Task: estimate the r²SCAN result for orthorhombic Si6C5Ge [Pmm2].
Answer: volume per atom 11.6 Å³/atom

Q: What does LDA give for 2H-InCuO2 [P6_3/mmc]?
A: The volume per atom is 13.3 Å³/atom.
Measurements on InCuO2 (R-3m) find a volume of 13.60 Å³/atom (diffraction).

Task: estimate the SevenNet-l3i5 (machine-learned potential) result for hexagonal MoPb2 intermetallic [P6_222] (remark: doubtful: it relaxed to a cell whose proportions differ from the given one's by over 8%).
Answer: volume per atom 23.6 Å³/atom

Q: What does GGA-PBEsol give for ZnTa2O6 [C2]?
A: The volume per atom is 12.4 Å³/atom.
Experiment gives ZnTa2O6 (Pbcn) a volume of 11.32 Å³/atom (diffraction).

Task: estimate the r²SCAN result for rock-salt SrTe.
Answer: volume per atom 37.7 Å³/atom

Q: What does PET-MAD-S 1.6 (machine-learned potential) give for trigonal Sn2CGe [P3m1]?
A: The volume per atom is 21.9 Å³/atom.

Task: estimate the LDA result for thortveitite (Sc2Si2O7) [C2/m].
Answer: volume per atom 11.2 Å³/atom
Experiment gives it a volume of 11.47 Å³/atom (diffraction).

Task: estimate the GGA-PBEsol result for L12 Cu3Au [Pm-3m].
Answer: volume per atom 12.8 Å³/atom
As measured, it has a volume of 13.08 Å³/atom (diffraction).